Calculated properties

Q: What does revM11 give for AlSc₂YN₄ [#166] (under an applied pressure of 3 GPa)?
A: The calculated E_g^dir is 8.239 eV.

Measurements on unstrained Lu2O3 (cubic, Ia-3) find a band gap of 5.8 eV.
Task: estimate the hybrid DFT (HSE06) result for Lu2O3 [Pnma] (on the lattice of Y2O3).
Answer: calculated E_g^dir 4.649 eV

Q: What does hybrid DFT (HSE06) give for Zn₆S₂TeSe₃ [#1]?
A: The calculated E_g^dir is 2.451 eV.

Task: estimate the hybrid DFT (HSE06) result for CdZn4SSe4 [R3m].
Answer: calculated E_g^dir 1.859 eV and directional harmonic mean hole mass ⟨1/m_h*⟩⁻¹ 0.423 m0

Task: estimate the hybrid DFT (HSE06) result for SrRhO6I [P312].
Answer: calculated E_g^dir 3.613 eV

Q: What does WC give for Li₆NO₅I [#216]?
A: The calculated E_g^dir is 4.120 eV.

Q: What does hybrid DFT (HSE06) give for MgSe2 [Pnnm]?
A: The calculated E_g^dir is 2.220 eV.

Task: estimate the hybrid DFT (HSE06) result for ScAlN2 [R3m] (+1% biaxial strain in the (0001) plane).
Answer: calculated E_g^dir 4.326 eV

Task: estimate the r²SCAN+D3(BJ)-ATM result for CdNaClBr₂ [#11].
Answer: calculated E_g^dir 3.869 eV

Experimentally, unstrained NbLaO4 (monoclinic fergusonite, C2/c) has a band gap of 4.35 eV (powder, UV-vis diffuse reflectance).
Task: estimate the HISS+SOC result for NbLaO₄ [#88] (under uniaxial strain of -3% in the [001] direction).
Answer: calculated E_g^dir 6.586 eV

Task: estimate the evGW0@r²SCAN result for ZnSiO₃ [#38].
Answer: calculated E_g^dir 6.170 eV

Task: estimate the DD-RSH-CAM result for Ag₂ScNaCl₆ [#146].
Answer: calculated E_g^dir 6.298 eV

Q: What does hybrid DFT (HSE06) give for Sc4La3GaO12 [P-1]?
A: The calculated E_g^dir is 4.785 eV.

Q: What does DFT (r2SCAN) give for Pb3SnS4 [R-3m] (+2.4% biaxial strain in the (0001) plane, other dimensions held)?
A: The calculated E_g^dir is 0.535 eV.

In experiments on unstrained Cu3AsS4 (Pmn21), the smallest direct gap is 1.44 eV (optical and photocurrent spectra).
Task: estimate the hybrid DFT (HSE06) result for Cu3AsS4 [P-43m] (+3% biaxial strain in the (111) plane) (remark: doubtful).
Answer: calculated E_g^dir 0.752 eV

Measurements on BeO (P63mc) at ambient pressure find a band gap of 10.59 eV (ground-state structure, not zinc-blende; at Γ).
Q: What does DD-r²SCANH give for BeO [P63/m] (at 1.5 GPa)?
A: The calculated E_g^dir is 10.36 eV.

Task: estimate the Hartree-Fock result for VF₅ [#85] (under an applied pressure of 6 GPa).
Answer: calculated E_g^dir 15.33 eV

As measured, ZrO2 (tetragonal, P42/nmc) has a smallest direct gap of 5.87 eV (film, nanostructure, 5 nm layers in Al2O3 nanolaminate, Al2O3 absorption subtracted, optical transmission and reflection).
Q: What does DD-RSH-CAM give for ZrO2 [P42/nmc] (at 10 GPa)?
A: The calculated E_g^dir is 6.791 eV.

Task: estimate the DFT (r2SCAN) result for ordered CdS₀.₅Se₀.₅ [#186].
Answer: calculated E_g^dir 1.167 eV

Q: What does rSCAN give for AlSiP [#156] ((0001) plane strained biaxially by -4.5%)?
A: The calculated E_g^dir is 2.240 eV.

Task: estimate the DFT (r2SCAN) result for ordered AlP₀.₅As₀.₅ [#156] (under uniaxial strain of -1.5% in the [0001] direction).
Answer: calculated E_g^dir 2.369 eV

Q: What does GLLB-SC give for NbTe2Br2 [P-1]?
A: The calculated E_g^dir is 1.082 eV.

Q: What does GW (G₀W₀@PBEsol) give for Pb₂Sn₂S₂TeSe [#6]?
A: The calculated E_g^dir is 1.264 eV.

Q: What does hybrid DFT (HSE06) give for BiMg₂SbO₆ [#148]?
A: The calculated E_g^dir is 4.398 eV.